{"compound": "La4Co2Zn2BC", "space_group": "I4/mmm, tetragonal", "method": "DFT (PBEsol)", "atomic volume [Å³ per atom]": 20.8}
{"compound": "intermetallic Ta3W5", "space_group": "Im-3m, cubic", "method": "EAM (force field)", "atomic volume [Å³ per atom]": 16.5}
{"compound": "SnTiTe4 (tin titanium telluride)", "space_group": "P2/m, monoclinic", "system": "under an applied pressure of 1.5 GPa", "method": "BEEF-vdW", "atomic volume [Å³ per atom]": 30.3}
{"compound": "RbHS", "space_group": "Cmcm, orthorhombic", "system": "under an applied pressure of 6 GPa", "method": "AM05", "atomic volume [Å³ per atom]": 19.3}
{"compound": "intermetallic NbRh2Zn", "space_group": "I4/mmm, tetragonal", "method": "DFT (PBEsol)", "atomic volume [Å³ per atom]": 14.3}
{"compound": "KAu2PSe4", "space_group": "I222", "system": "at 3 GPa", "method": "hybrid DFT (HSE06)", "atomic volume [Å³ per atom]": 25.5}
{"compound": "HfTi2Te6 (hafnium titanium telluride)", "space_group": "P-31m, trigonal", "system": "-2% isotropic strain within the (0001) plane", "method": "HSE06+D3(BJ)", "atomic volume [Å³ per atom]": 25.0}
{"compound": "beta-Ti3Au", "space_group": "Pm-3n, cubic", "method": "DFT (PBEsol)", "atomic volume [Å³ per atom]": 16.0, "experiment": "volume = 16.54 Å³/atom (diffraction)"}
{"compound": "intermetallic CaPt2Sn", "space_group": "P4/mmm, tetragonal", "method": "r2SCAN+SOC", "atomic volume [Å³ per atom]": 19.0}
{"compound": "intermetallic Ca4Au", "space_group": "Pm-3m, cubic", "method": "DFT (r2SCAN)", "atomic volume [Å³ per atom]": 38.8}
{"compound": "InCl (indium chloride)", "space_group": "Cmcm, orthorhombic", "method": "DFT (r2SCAN)", "atomic volume [Å³ per atom]": 29.5, "experiment": "InCl (P213): volume = 29.56 Å³/atom (diffraction)"}
{"compound": "YPd2B2C", "space_group": "I4/mmm, tetragonal", "method": "r2SCAN-L", "atomic volume [Å³ per atom]": 12.8}